DFT results

Crystal & Space group & System & Method & Result & experiment \\
\hline
lithium niobate & C2/m, No. 12 & - & DFT (LDA) & formation energy per atom -2.89 eV atom⁻¹ & LiNbO3 (rhombohedral, R3c): formation enthalpy = -1342 kJ/mol, or -2.782 eV/atom (powder, 298 K, oxide melt solution calorimetry with thermochemical cycle) \\
Sr3PCl3 & Pm-3m, No. 221 & - & PBE+D3 & effective mass of electrons 0.42 mₑ & - \\
beta-tin nitride & - & +3% (0001) biaxial strain, out-of-plane dimension fixed & PET-MAD-S 1.6 (machine-learned potential) & strain energy per atom 23.77 meV atom⁻¹; mean in-plane stress (negative in compression) 7.339 GPa & - \\
ZnHg4S5 & I-4m2, No. 119 & - & Stillinger-Weber (force field) & bulk modulus 72 GPa & - \\
In2Ga3AlP6 & Cm, No. 8 & pressure: 3 GPa & DFT-PBEsol & V/N 19.2 Å³ per atom & - \\
BaSrNbTiO6 & P4mm & -2.4% biaxial strain in the (001) plane & DFT-PBEsol & V/N 12.4 Å³ per atom & - \\
La2BiAl3O9 & Cmmm, No. 65 & - & DFT-PBE & formation energy per atom -2.84 eV atom⁻¹ & - \\
CaBe2As2 & P-3m1 & -2% uniaxial strain along [0001] & DFT-r2SCAN & calculated band gap 0.94 eV & - \\